crystal  symmetry  system  experimental value  method  remark  result
dinickel orthosilicate spinel  -  Pt_{Ni}, 1-in-8 replacement  -  HSE  -  doped-site bond distance d_avg, averaged over the 6 nearest neighbours 2.221 angstrom; ΔV/V (per-atom volumes) 3.707 %
NpSe3  P21/m  sheet, 1 layer  -  rVV10+SOC  -  net magnetic moment μ 0.69 Bohr magnetons per atom
Cs2HgF4  #139  -  -  r²SCAN  -  theoretical widest gap in the density of states around EF 2.506 eV; theoretical energy separation between the highest filled and lowest empty states 2.506 eV
B1 lead monosulfide  -  -  band gap 0.42 eV (NaCl type)  HSE  -  theoretical widest gap in the density of states around EF 0.829 eV; theoretical energy separation between the highest filled and lowest empty states 0.829 eV
Pd9Au2Zn  #123  Co_{Pd} (site 1 of 4), 1-in-18 replacement  -  r²SCAN  -  substitution energy 0.15 eV
V5Ru6Zn  Cmmm  (010) surface, 18.9 Å film  -  r²SCAN+SOC  -  theoretical VBM–CBM gap 0.00 eV
NH4At  #215  (110) surface, 9.2 Å slab  -  GGA-PBEsol  -  CBM depth below vacuum 2.49 eV
Ge3Zr2TiO9  #143  Ga_{Ge} (site 2 of 3), 1-in-9 replacement  -  LDA  -  total spin magnetic moment of the cell 1 μ_B; highest spin magnetic moment among all atomic sites 0.371 μ_B
Fe3CoSi4  R3  Cu substituting for Fe, 1 in 12  -  HSE  doubtful: it includes the strain energy of another functional's geometry  substitution energy 0.92 eV
Ni3Si4  #12  (001) surface, 9.0 Å slab  -  r²SCAN  -  γ_surf 1.64 J/m2
Sn2Ge4Te3S3  Pm  -  -  TM  doubtful: it includes the strain energy of another functional's geometry  ΔE_mix vs. P21/m SnGe2Te3 and P21/m SnGe2S3 17.27 meV/atom
Au5Ga2Pb2  #12  -  -  r²SCAN  -  mean Pb–neighbor distance (7 nearest neighbors) 3.023 angstrom
Hf3ZrSe8  R-3m  -  -  rev-vdW-DF2  -  G_VRH 16.41 GPa; Young's modulus (Voigt–Reuss–Hill average) 42.21 GPa; elastic tensor component C11 113.4 GPa; elastic tensor component C12 23.62 GPa; elastic tensor component C13 9.15 GPa; elastic tensor component C33 35.15 GPa
Cu2HgSnTe4  #121  Zn_{Hg}, 1-in-4 replacement  -  GGA-PBEsol  -  theoretical energy separation between the highest filled and lowest empty states 0.000 eV
wurtzite mercury(II) selenide  -  -  HgSe (F-43m): volume 27.98 Å³/atom (diffraction)  GGA-PBEsol  doubtful: two programs disagree under PBEsol  mean atomic volume 29.0 Å³ per atom
Au3In3Sb  #148  (0001) surface, 11.2 Å slab  -  HSEsol  doubtful: it includes the strain energy of another functional's geometry  γ_surf 0.54 J/m2
BaSr3O8  #71  -  -  r²SCAN  -  mean atomic volume 14.6 Å³ per atom
Co2Pd3Ni2  #160  (11-20) surface, 6.5 Å slab  -  GGA-PBEsol  -  γ_surf 2.08 J/m2
Sc2PdCu2  #139  (101) surface, 9.6 Å slab  -  r²SCAN  -  E_vac − EF 3.35 eV
MgSc2Pt2  #127  -  -  PET-OMAD-S (machine-learned potential)  -  elastic tensor component C44 45.01 GPa; VRH Poisson's ratio 0.355; longitudinal sound velocity vl (polycrystalline) 4.153 km/s; transverse acoustic velocity vT in polycrystalline form 1.970 km/s; θD^el 249.1 K
MgHg2Zn5S8  #156  neutral Va_{Hg} (site 1 of 2), supercell size: 48 atoms, reference: pure elements  -  GGA-PBEsol  -  defect formation enthalpy ΔHf 2.15 eV
LiAuH2  R-3m  (11-20) surface, 11.0 Å film  -  mBEEF  doubtful: it includes the strain energy of another functional's geometry  γ_surf 0.25 J/m2
Ba2FeTaO6 (barium iron tantalate)  #123  N_{O} (next to 2 Ta), 1-in-24 replacement  -  PBEsol+DMFT  not the ground state  maximum dynamically screened moment of a d shell in the paramagnetic state 4.475 μ_B; highest instantaneous on-site magnetic moment of the d electrons 4.533 μ_B
ThAsS  #129  (101) surface, 14.3 Å slab  -  HSE  -  D(E) averaged from about 0.2 eV below to about 0.2 eV above EF 0.265 states/eV per atom